First-principles data

Task: estimate the DFT-LDA result for NaCl-type barium sulphide(110) (13.3 Å slab).
Answer: electron affinity (EA) 2.41 eV
As measured, BaS (cubic, Fm-3m) has an electron affinity of 0.84 eV (800 K).

Q: What does DFT (PBE) give for the neutral V_Sn defect (site 3 of 3) in HfSn3O8 (Pmmm) (24-atom simulation cell)?
A: The mean outward displacement of first-shell atoms from the defect site is 0.126 Å and the maximum atomic displacement in the host lattice is 0.155 Å.

Task: estimate the HSE06@PBE result for cubic diamond (carbon).
Answer: computed largest gap near EF 5.307 eV and computed HOMO-LUMO energy gap ΔEHL 5.307 eV
Experimentally, it has a band gap of 5.48 eV (diamond, 0 K).

Q: What does MS2 give for Sn2Si4C3Ge3 (P3m1)?
A: The computed HOMO-LUMO energy gap ΔEHL is 0.000 eV.

Task: estimate the DFT (PBEsol) result for YNi2P2(100) (I4/mmm) (7.7 Å slab).
Answer: DOS within ~0.2 eV of EF 0.515 states/eV per atom

Task: estimate the WC result for the (110) surface plane of ZnTe (zinc telluride) (6.5 Å slab) (remark: doubtful: it includes the strain energy of another functional's geometry).
Answer: E_surf 0.42 J/m2
As measured, it has a surface energy of 0.56 J/m² ((110) face, fracture energy, fracture experiments).

Task: estimate the mBJ result for the Sb_Ge defect in melilite-type Ba2ZnGe2O7 (1 of 4 replaced).
Answer: total spin magnetic moment of the cell 1 μ_B and maximum local spin moment 0.216 μ_B

Task: estimate the HSE06 hybrid DFT result for ordered Ge0.75Si0.25(11-20) (P3m1) (6.0 Å slab, dangling bonds saturated with H).
Answer: computed energy gap 2.62 eV

Task: estimate the HSE06@PBE result for MgSiN2 (magnesium silicon nitride) (P3m1).
Answer: computed smallest valence-to-conduction band gap at the same k-point 3.007 eV
When MgSiN2 (Pna21) is measured, the smallest direct gap is 6.35 eV (film, optical transmittance).

Task: estimate the DFT (PBE) result for LaYO3 (lanthanum yttrium oxide) (P3m1).
Answer: volume 15.3 A^3/atom

Task: estimate the PBE+D3(BJ) result for the Cl_O defect in CdI2-type platinum(IV) oxide (1 of 18 replaced).
Answer: substitution energy 1.81 eV

Task: estimate the DFT (PBE) result for ordered Sr0.25Ca0.75O(11-20) (R-3m) (3.4 Å slab).
Answer: electron affinity (EA) 1.22 eV

Q: What does optB88-vdW give for PtPdTe2S2 (Pm)?
A: The DOS within ~0.4 eV of EF is 0.352 states/eV per atom.

Q: What does HSE06@PBE give for Pd3P2S8 (palladium thiophosphate) (P-3m1)?
A: The computed smallest valence-to-conduction band gap at the same k-point is 2.720 eV.

Task: estimate the r2SCAN meta-GGA result for MoW2O9 (Cmmm).
Answer: formation enthalpy -2.16 eV atom⁻¹

Q: What does r2SCAN meta-GGA give for the neutral As_i defect in Nb2CAs MAX phase (32-atom simulation cell)?
A: The maximum atomic displacement in the host lattice is 0.429 Å.

Task: estimate the DFT (PBE) result for the neutral Al_i defect in ordered In1.5Al0.5O3 (R3) (40-atom simulation cell).
Answer: maximum atomic displacement in the host lattice 0.696 Å

Task: estimate the DFT (PBEsol) result for MgCdZnTe3(10-10) (P63mc) (11.6 Å slab).
Answer: E_surf 0.26 J/m2

Task: estimate the PBEsol+D3(BJ) result for an isolated sheet of portlandite (CaH2O2) (layer count 3).
Answer: electron affinity (EA) 0.98 eV

Q: What does DFT (PBEsol) give for Ag2Nb2N3F3 (C2)?
A: The Voigt–Reuss–Hill shear modulus is 20.50 GPa, the E_Hill is 57.84 GPa, the highest phonon frequency at q = 0 for the cell used in the calculation is 965.0 cm^-1, the Poisson's ratio (Voigt–Reuss–Hill average) is 0.411, the longitudinal sound velocity vl (polycrystalline) is 4.554 km s⁻¹ and the transverse sound velocity vt of the polycrystalline aggregate is 1.773 km s⁻¹.

Q: What does DFT (PBE) give for the neutral V_Zr defect in AlB2-type zirconium diboride (B-rich limit, 24-atom supercell)?
A: The E_form is 2.73 eV.

Task: estimate the DFT (PBE) result for the Zn_Ga defect (site 1 of 2) in Ga2Al3As4Sb (Cm) (1 of 6 replaced).
Answer: computed largest gap near EF 0.425 eV and computed HOMO-LUMO energy gap ΔEHL 0.000 eV

Task: estimate the DFT (PBE) result for Mg2Sn2As3 (R3m).
Answer: lattice constant a 4.055 Å, c-axis lattice parameter 35.37 Å, volumetric mass density 5.051 g cm⁻³, average nearest-neighbor distance 2.746 Å and separation of the closest pair of atoms 2.646 Å

Task: estimate the DFT (PBEsol) result for HfTa3(010) (Cmmm) (9.5 Å slab).
Answer: E_surf 2.25 J/m2

Task: estimate the rev-vdW-DF2 result for PbCdBr4 (P2/m).
Answer: formation enthalpy -1.10 eV atom⁻¹

Task: estimate the DFT (PBEsol) result for the P_Te defect in ordered WSe1.5Te0.5 (P3m1) (1 of 4 replaced) (remark: doubtful: the moment doesn't fit the electron count, so bands are partly filled on this k-mesh).
Answer: total spin magnetic moment of the cell 0.661 μ_B and maximum local spin moment 0.136 μ_B

Q: What does PBE+D3(BJ) give for Al3NP2(11-20) (P3m1) (7.2 Å slab)?
A: The electron affinity (EA) is 4.10 eV.

Task: estimate the HSE06@PBE result for the (100) surface plane of YTaO4 (yttrium tantalate) (P21) (15.3 Å slab).
Answer: computed energy gap 4.76 eV
In experiments on bulk YTaO4 (phase not stated), the optical gap is 5.1 eV (absorbance spectrum).

Q: What does HSE06@PBE give for a sheet of InI (Cmcm) (1 layer)?
A: The computed energy gap is 2.86 eV.

Task: estimate the DFT (PBEsol) result for a (11-20) film of HfZr (about 8 Å thick, with Al for the outermost Hf).
Answer: average nearest-neighbor distance 2.990 Å, thickness excluding van der Waals radii 6.106 Å and substituent–host NN distance in the slab 2.913 Å

Q: What does SevenNet-0+D3(BJ) (machine-learned potential) give for the (100) surface plane of argutite (germanium oxide) (6.6 Å slab)?
A: The E_surf is 1.15 J/m2.

Task: estimate the DFT (PBE) result for In3PAs2 (Imm2) (remark: doubtful: it includes the strain energy of another functional's geometry).
Answer: formation enthalpy -0.22 eV atom⁻¹